In experiments on unstrained AuAl2 (Fm-3m), the volume is 18.00 Å³/atom (diffraction). Within EAM (force field), purple plague (gold dialuminide) (+0.8% biaxial strain in the (110) plane) is found to have a volume of 19.2 Å³/atom. Experimentally, Pt2Si (I4/mmm) at ambient pressure has a volume of 15.49 Å³/atom (diffraction). α-diplatinum silicide (at 6 GPa) was studied in SevenNet-l3i5 (machine-learned potential) (remark: doubtful: this method may have relaxed the cell to another structure than the given one), where its volume equals 15.4 Å³/atom.